Compound & Symmetry & Case & Functional & Ionization energy [eV] & lab value \\
\hline
orthorhombic CrSBr & Pmmn, No. 59 & two-dimensional (2D) nanosheet, 2 layers & r2SCAN+rVV10 & 6.40 & - \\
zinc-blende GaP & F-43m & (110) surface, 17.3 Å film & HSE06@PBE & 5.73 & ionisation energy 6.01 eV ((110) face) \\